DFT results

Measurements on SnO (P4/nmm) find a band gap of 0.7 eV. According to HSE06, SnO (Pca21) has a theoretical band gap of 2.26 eV. According to DD-RSH-CAM, ScAlN2 (R3m) (+3% biaxial strain in the (0001) plane, other dimensions held) has a theoretical band gap of 4.39 eV.